According to PET-OMAD-S (machine-learned potential), Y₆Al₂O (Fm3̄m) has an isotropic shear modulus μ (Hill approximation) of 40.05 GPa, a VRH-averaged elastic modulus E of 99.30 GPa, an elastic stiffness c11 of 105.1 GPa, an elastic stiffness c12 of 42.78 GPa, an elastic stiffness c44 of 47.38 GPa and a Voigt-Reuss-Hill Poisson ratio ν_VRH of 0.240.
According to HSE06, Cs₂PbI₄ (C2/m) has a volumetric mass density of 4.668 g/cm³, an average nearest-neighbor distance ⟨dNN⟩ of 3.443 angstrom, a unit-cell parameter a of 15.26 angstrom, a lattice parameter b of 4.922 angstrom, a c-axis lattice parameter of 10.30 angstrom and a β (conventional cell) of 115.6 deg.
At the HSE06 level, Cu₂Ga₂SeS₃ (C2) shows a volumetric mass density of 4.652 g/cm³, an average nearest-neighbor distance ⟨dNN⟩ of 2.317 angstrom, a unit-cell parameter a of 11.96 angstrom, a lattice parameter b of 5.423 angstrom, a c-axis lattice parameter of 5.448 angstrom and a β (conventional cell) of 116.8 deg.
According to RPA@r²SCAN, Hf3N4 (Fd-3m) has a heat of formation of -1.70 eV atom⁻¹.
At the PBEsol level, ordered Ge₀.₁₂₅Si₀.₈₇₅ (R3) shows a volume per atom of 18.3 Å³/atom.
At the PBEsol level, Ba₄CdTe₅ (I4/mmm) (cell parameters taken from Ba₄SrTe₅) shows a lowest q = 0 optical phonon frequency ν_opt (minus sign if imaginary) of -82.86 cm⁻¹.
According to PBEsol, ordered In₀.₇₅Al₀.₂₅Bi (P4̄m2) has a volume per atom of 36.4 Å³/atom.
At the PBEsol level, Sr₂Si₃Al (P6̄m2) (cell parameters taken from Sr₂Ga₃Al) (remark: doubtful) shows an electronic DOS in a window of about ±0.2 eV centered on the Fermi energy of 0.493 states/eV per atom.
According to r²SCAN, AlGa₄N₄P (Cm) has a volumetric mass density of 5.168 g/cm³, an average nearest-neighbor distance ⟨dNN⟩ of 1.975 angstrom, a unit-cell parameter a of 17.25 angstrom, a lattice parameter b of 3.291 angstrom, a c-axis lattice parameter of 4.612 angstrom and a β (conventional cell) of 105.4 deg.
At the HSE06 level, TiMo₂RuN₄ (P3̄m1) shows a heat of formation of -0.45 eV atom⁻¹.
At the HSE06 level, YWO₄ (Cmmm) (remark: doubtful: a missing or small moment may come from starting with too little spin, or none) shows an electronic DOS in a window of about ±0.2 eV centered on the Fermi energy of 0.345 states/eV per atom.
At the v2-sregTM level, ZnSnBi₂ (I4̄2d) shows an electronic DOS in a window of about ±0.2 eV centered on the Fermi energy of 0.076 states/eV per atom.
According to PBEsol, TiTaCo₂Si₂ (Amm2) (remark: without LO-TO splitting) has a top zone-centre optical mode of 431 cm⁻¹.
At the HSE06+D3(BJ) level, ThSe2Cl2 (C2/m) (+1.5% biaxial strain in the (001) plane) shows a theoretical direct band gap of 1.875 eV, an E(ε) − E(0) of 2.706 meV/atom and an average in-plane normal stress (+ tensile, − compressive) of 1.016 GPa.
According to PBEsol, Hf₂NiGa₃ (R3̄m) has a lowest q = 0 optical phonon frequency ν_opt (minus sign if imaginary) of 88.41 cm⁻¹.
According to PET-MAD-S 1.6 (machine-learned potential), ScRhAu₂ (P4/mmm) (+1.5% [110] uniaxial strain) has a volume per atom of 16.7 Å³/atom.
According to r²SCAN, TiRh5 (Cmmm) (-2% uniaxial strain along [001]) has an electronic DOS in a window of about ±0.2 eV centered on the Fermi energy of 1.025 states/eV per atom, an E(ε) − E(0) of 4.641 meV/atom and a uniaxial tensile stress (negative in compression) of -5.303 GPa.
At the r²SCAN level, Al₂NP (P3m1) (remark: without LO-TO splitting) shows a top zone-centre optical mode of 750 cm⁻¹.
In the lab, unstrained CdS (F-43m) shows a volume of 24.81 Å³/atom (diffraction). At the r²SCAN level, zinc blende CdS (ε_biax = -0.5% in the (110) plane) shows a volume per atom of 25.3 Å³/atom.
According to LDA (VWN), Na2BaSrBi2 (P-4m2) has a directionally averaged hole effective mass (harmonic mean) of 0.957 m_0.
As measured, V3Sn (Pm-3n) has a volume of 15.23 Å³/atom (diffraction). According to PET-OMat-S (machine-learned potential), A15 V3Sn (Pm-3n) has a volume per atom of 15.3 Å³/atom.
At the HSE06 level, Sc₃In₂Al₂N₇ (R3̄m) (ε_biax = -2% in the (0001) plane) shows a theoretical direct band gap of 2.155 eV, an E(ε) − E(0) of 14.85 meV/atom and an average in-plane normal stress (+ tensile, − compressive) of -11.45 GPa.
According to PBEsol, RbHBrI (Pm) (cell parameters taken from CsHBrI) has a lowest q = 0 optical phonon frequency ν_opt (minus sign if imaginary) of 23.17 cm⁻¹, an average high-frequency dielectric constant of 2.789 and a mean long-wavelength refractive index of 1.670.
At the HSEsol level, WMoRu6 (P-6m2) shows a theoretical VBM–CBM gap of 0.00 eV.
According to PBEsol, cinnabar-type CdTe (P3121) (+0.5% uniaxial strain along [1-100]) has an E(ε) − E(0) of 0.062 meV/atom and a uniaxial tensile stress (negative in compression) of 0.211 GPa.
According to B1WC, NaLi₂BiBr₆ (R3̄) has a theoretical VBM–CBM gap of 4.31 eV.
According to r²SCAN+SOC, TiSi₅Mo₂Ru₄ (I4/mmm) has a volume per atom of 13.1 Å³/atom.
At the rev-vdW-DF2 level, B31 NiSi (+2.25% [010] uniaxial strain) shows an electronic DOS in a window of about ±0.2 eV centered on the Fermi energy of 0.260 states/eV per atom, an E(ε) − E(0) of 2.434 meV/atom and a uniaxial tensile stress (negative in compression) of 3.073 GPa.
According to PBEsol, MgCuTe₂ (Amm2) has an electronic DOS in a window of about ±0.2 eV centered on the Fermi energy of 0.403 states/eV per atom, a Fermi-surface average of vF of 5.291 10⁵ m/s, an isotropic shear modulus μ (Hill approximation) of 15.62 GPa, a VRH-averaged elastic modulus E of 41.46 GPa, an orientationally averaged unscreened plasma frequency of 3.904 eV and a ρ0λ averaged over transport directions of 20.43 10⁻¹⁶ Ω m².
At the r²SCAN level, ordered Si₀.₄₃₇₅Ge₀.₅₆₂₅ (P3m1) (+1.6% [0001] uniaxial strain) shows a lowest q = 0 optical phonon frequency ν_opt (minus sign if imaginary) of 39.68 cm⁻¹.
At the PBEsol level, Ag₂CuTaTe₄ (P4̄2m) (1.5 GPa) shows a static dielectric constant of 9.5.
According to r²SCAN, ordered AlAs₀.₂₅P₀.₇₅ (Amm2) has a CBM effective mass of 0.31 m_0.